Computed values

Al2Si2O7 (space group No. 15) by r2SCAN, quasi-harmonic to first order -> average linear CTE at 300 K (r2SCAN) 2.1 ×10⁻⁶ K⁻¹, average linear thermal expansion coefficient from 300 to 1000 K calculated with r2SCAN 3.7 ×10⁻⁶ K⁻¹, thermodynamic Gruneisen parameter γ_th at T = 300 K from the r2SCAN meta-GGA 0.37, constant-volume thermal pressure coefficient at 300 K from the r2SCAN functional 0.87 MPa/K
Sr2CdAs2 (space group No. 36) by r²SCAN -> density ρ 5.02 g cm⁻³, energy above the convex hull of competing phases -77 meV atom⁻¹, cohesive energy of the solid 3.23 eV per atom
La4O4Se2S (space group No. 38), temperature: 300 by Boltzmann equation in the hybrid HSE06 -> average lattice thermal conductivity at 300 K from the Boltzmann transport equation (HSE06) 3.69 W/(m K), lowest directional lattice thermal conductivity at 300 K from the Boltzmann transport equation with HSE06 2.03 W/(m K), κ_ph anisotropy ratio (max/min, 300 K, HSE06-BTE) 2.56, mode-averaged relative phonon linewidth ⟨Γ/ω⟩ (HSE06 + BTE, 300 K) 2.27 %, relative coherence contribution to the lattice thermal conductivity at 300 K (BTE, HSE06) 6.59 %
Ba3Lu4O9 (space group No. 146) by Boltzmann equation in r2SCAN -> Wigner coherence term as a fraction of the total lattice thermal conductivity at 300 K (r2SCAN, Boltzmann transport) 33.68 %, ratio of the largest to the smallest principal lattice thermal conductivity at 300 K calculated with r2SCAN 1.1, smallest principal value of the lattice thermal conductivity tensor at 300 K calculated with the r²SCAN functional 1.48 W/(m K), r2SCAN average phonon linewidth-to-frequency ratio at 300 K 5.9 %, mean κ_lat at T = 300 K obtained by solving the phonon Boltzmann equation with r2SCAN force constants 1.53 W/(m K)
CrTaO4 (space group No. 109) by r²SCAN -> formation enthalpy -2.83 eV per atom
L12 Fe3Pt (space group No. 221), (110) facet by r²SCAN -> γ_surf 2.15 J m-2
hashemite (BaCrO4), no spin by r2SCAN+U -> bulk modulus K 55 GPa; vs lab value: BaCrO4 (Pnma): bulk modulus = 53.3 GPa (powder, synchrotron X-ray diffraction in a diamond-anvil cell with helium)
SrLu2S4 (space group No. 62) by r2SCAN+rVV10 -> formation enthalpy -2.44 eV per atom
Mn3Fe20B6 (space group Fm-3m), (110) surface by r²SCAN -> γ_surf 2.51 J m-2
Sc2GeO5 (space group No. 15) by r²SCAN -> r2SCAN high-frequency relative permittivity 3.77
ZnSbO3 (space group No. 146) by r²SCAN -> G 33 GPa, modulus of elasticity 90 GPa
Li2PbMgO4 (space group Pmn21) by r²SCAN -> formation enthalpy -1.89 eV per atom